Simulation summary

* tetragonal Y<sub>2</sub>PbTe (P4/mmm, tetragonal): r2SCAN+rVV10 magnetic moment per atom 0.00 μB per atom
* tetragonal ordered Mg<sub>0.5</sub>Zn<sub>0.5</sub>S (P-4m2, tetragonal): Boltzmann equation in r2SCAN+rVV10 ratio of coherence conductivity κ<sub>c</sub> to total lattice thermal conductivity κ<sub>L</sub> at room temperature (BTE with the r2SCAN functional) 0.54 %, κ<sub>L</sub>,max/κ<sub>L</sub>,min at room temperature (r2SCAN, BTE) 1.24, lattice thermal conductivity along the least conductive direction at room temperature (BTE, r2SCAN) 15.45 W/(m K), r2SCAN BTE mode-averaged phonon linewidth normalized by frequency at room temperature 1.01 %, direction-averaged lattice thermal conductivity κ<sub>L</sub> at room temperature from dispersion-corrected r2SCAN 17.9 W/(m K)
* monoclinic rubidium hexatitanate (Rb<sub>2</sub>Ti<sub>6</sub>O<sub>13</sub>) (C2/m, monoclinic): r2SCANh formation energy per atom -3.22 eV atom⁻¹
* antiperovskite La<sub>3</sub>SnC: the bands' velocities (r2SCAN, with PBEsol's spin-orbit correction) plasma frequency ω<sub>p</sub> (r²SCAN, with any spin-orbit correction) 2.97 eV
* monoclinic strontium dialuminate (SrAl<sub>4</sub>O<sub>7</sub>) (C2/c, monoclinic): r2SCAN meta-GGA ion-clamped dielectric constant 2.66, lowest optical phonon frequency ω<sub>opt</sub>(Γ) 100 cm^-1, highest Γ-point phonon frequency including LO–TO splitting 1016 cm^-1
* tetragonal AgCd<sub>2</sub>AlS<sub>4</sub> (I-4, tetragonal): AMSET without the carriers' screening of phonons (r2SCAN's bands fitted to HSE06's, with spin-orbit coupling) μ<sub>e</sub> (AMSET, 600 K) 61 cm² V⁻¹ s⁻¹, maximum n-type power factor at 600 K (AMSET) 3.4 μW/(cm K²), n-type Seebeck coefficient S (10¹⁹ cm⁻³, 600 K, AMSET) -200 μV/K, ZT at optimal n-type doping (T = 600 K, assumed κ<sub>L</sub>) 0.18, AMSET-calculated n-type mobility at 600 K along the axis with the second-highest mobility 62 cm² V⁻¹ s⁻¹, polar optical phonon scattering rate of electrons in the pure crystal at 600 K 116.8 per ps
* tetragonal Nb<sub>3</sub>As (P4<sub>2</sub>/n, tetragonal): r2SCAN meta-GGA magnetic moment per atom 0.00 μB per atom
* orthorhombic ditantalum pentoxide (Ta<sub>2</sub>O<sub>5</sub>) (Pmmn, orthorhombic): HSE06 hybrid DFT calculated E<sub>g</sub> (direct) 4.52 eV; vs experiment: Ta2O5 (Amm2): band gap 4.0 eV (powder, diffuse reflectance)
* orthorhombic RbCuMnS<sub>2</sub> (Cmme, orthorhombic): r2SCAN meta-GGA cell volume per atom 21.4 A^3/atom
* monoclinic NaFeSnO<sub>4</sub> (P2<sub>1</sub>/c, monoclinic): r2SCAN+U bulk modulus B 139 GPa
* tetragonal copper cadmium germanium sulfide (Cu<sub>2</sub>CdGeS<sub>4</sub>) (I-42m, tetragonal): r2SCAN meta-GGA bulk modulus B 77 GPa
* In2SbSe (P4/mmm): r2SCAN+rVV10 theoretical density 6.85 g/cc, energy above the lowest-energy combination of other phases 65 meV atom⁻¹, cohesive energy E<sub>c</sub> 3.06 eV atom⁻¹, electronic DOS g(E<sub>F</sub>) 0.29 per eV per atom
* Pt2Se3 (Pmmn): optB86b-vdW cell volume per atom 23.5 A^3/atom
* orthorhombic ScSbS<sub>3</sub> (Pnma, orthorhombic), temperature: 900, bands: hse06, carriers: holes, doping: 19: strained cells' levels (r2SCAN, without spin-orbit coupling) deformation potential constant for holes 1.5 eV
* trigonal ordered Cd<sub>0.2</sub>Zn<sub>0.8</sub>Te (P3m1, trigonal): r2SCAN meta-GGA lattice thermal conductivity along the most conductive direction at room temperature (BTE, r2SCAN) 7.28 W/(m K)
* monoclinic Ho<sub>2</sub>V<sub>2</sub>C<sub>3</sub> (20-1) (C2/m, monoclinic): r2SCAN meta-GGA vacuum work function 3.01 eV
* triclinic Fe<sub>5</sub>(PO<sub>4</sub>)<sub>4</sub> (P-1, triclinic), temperature: 300: r2SCAN+U (remark: without scattering by spins) largest principal value of the r2SCAN+U BTE lattice thermal conductivity tensor at room temperature 4.87 W/(m K), κ<sub>l</sub>,avg (300 K, isotopically pure, BTE, r²SCAN+U) 3.53 W/(m K), κ<sub>ph</sub>,a (300 K, r2SCAN+U BTE) 2.72 W/(m K), b-axis κ<sub>L</sub> at room temperature from the phonon BTE with r2SCAN+U 3.41 W/(m K), c-axis lattice thermal conductivity at room temperature from the Boltzmann transport equation with r2SCAN+U 4.54 W/(m K)
* SrBiBS4 (C2/m), (10-1) surface: r2SCAN+rVV10 surface formation energy 0.30 J m⁻²
* tetragonal FeCo<sub>5</sub>Al<sub>4</sub> (P4/mmm, tetragonal): r2SCAN, with independent particles imaginary part of the film's refractive index at 365 nm 2.24, 365 nm refractive index (RI) of the film 2.08
* tetragonal ordered Sr<sub>0.2</sub>Ca<sub>0.8</sub>O (I4/m, tetragonal): r2SCAN meta-GGA formation energy per atom -3.16 eV atom⁻¹
* alpha-bismuth orthoniobate: r2SCAN meta-GGA κ<sub>ph</sub>,a (300 K, r2SCAN BTE) 3.09 W/(m K), r2SCAN lattice thermal conductivity κ<sub>L</sub> in the b direction at room temperature from the phonon Boltzmann equation 2.52 W/(m K), κ<sub>L</sub> along c at room temperature (r2SCAN-BTE) 2.11 W/(m K), thermal-conductivity-weighted median phonon mean free path at room temperature from r2SCAN BTE calculations 6.0 nm, average lattice thermal conductivity κ<sub>L</sub> at room temperature without isotope scattering (Boltzmann transport equation, r2SCAN) 2.58 W/(m K), four-phonon scattering rate of heat-carrying phonons normalized to their total rate at room temperature (Boltzmann equation, r2SCAN functional) 14.9 %
* monoclinic Pd<sub>5</sub>Se<sub>4</sub> (P2<sub>1</sub>/c, monoclinic): r2SCAN meta-GGA cell volume per atom 18.8 A^3/atom
* Ba3Al3Si2 (P63/mmc): r2SCAN meta-GGA width of the spectral range with hyperbolic behavior 0.00 eV, chroma C* 5, CIE L* 75, a* (+ red, − green) 1, b* color value (+ yellow, − blue) -4, lowest principal plasma energy 2.08 eV
* Sc4Se3S2 (C2/m): r2SCAN+rVV10 ρλ product 22.2 10⁻¹⁶ Ω m², ρλ figure of merit along the optimum axis 20.4 10⁻¹⁶ Ω m², ρ × λ (worst-case axis) 25.4 10⁻¹⁶ Ω m², signed spin polarisation of the current (majority +, minority −) 0.00 %